DFT results

Task: estimate the r²SCAN result for Ca2Fe3O3S2 (P4/mmm).
Answer: net spin moment 0.33 μB per atom

Q: What does r²SCAN give for LuMgAg (P-62m, no. 189)?
A: The average volume per atom is 22.3 Å³ per atom.

Task: estimate the r2SCAN+rVV10 result for KScSe2 (R-3m, no. 166).
Answer: net spin moment 0.00 μB per atom

Q: What does HSE give for Tl2Mg3Te4 (Ibam, no. 72)?
A: The calculated band gap is 2.14 eV.

Task: estimate the r²SCAN result for Sr3Ru2O7 (Ccce) (remark: the magnetic order is undecided).
Answer: net spin moment 0.33 μB per atom

Task: estimate the r²SCAN result for CeRuAl (P-62m, no. 189).
Answer: average volume per atom 19.1 Å³ per atom

Q: What does r²SCAN give for Li2MnF6 (R32)?
A: The average volume per atom is 31.4 Å³ per atom.
In the lab, Li2MnF6 (P-3m1) shows a volume of 10.44 Å³/atom (diffraction).

Task: estimate the r²SCAN result for NbMn (Pm-3m, no. 221).
Answer: compression modulus 233 GPa

Task: estimate the GGA-PBE result for V5B4S4 (P2/m, no. 10).
Answer: density 4.71 g/cc, formation energy ΔE_cp relative to the most competing phases 46 meV per atom, cohesive energy 5.79 eV atom⁻¹ and Fermi-level density of states 0.42 per eV per atom

Task: estimate the r²SCAN result for Sr3VN3 (Cmcm, no. 63).
Answer: net spin moment 0.00 μB per atom

Task: estimate the GGA-PBE result for Ti3Pt3Al2 (P63/mcm, no. 193).
Answer: formation energy from the elements -0.88 eV atom⁻¹

Task: estimate the r²SCAN result for Mo3Se2I2 (P-1, no. 2) (no spin).
Answer: density 6.62 g/cc and cohesive energy 4.02 eV atom⁻¹

Q: What does r2SCAN+U give for Fe2O(PO4) (P4122, no. 91)?
A: The density is 4.10 g/cc and the formation energy ΔE_cp relative to the most competing phases is 4 meV per atom.
As measured, Fe2O(PO4) (Pnma) has a density of 4.18 g/cm³ (single crystal, direct density measurement).

Q: What does r2SCAN+U give for Fe2OF4 (Ima2)?
A: The average volume per atom is 13.9 Å³ per atom.

Q: What does r2SCAN+D4 give for SbTe5SI3 (P21/m, no. 11)?
A: The formation energy from the elements is -0.09 eV atom⁻¹.

Task: estimate the HSE result for AlZrO2N (P3m1, no. 156).
Answer: calculated minimum direct band gap 3.81 eV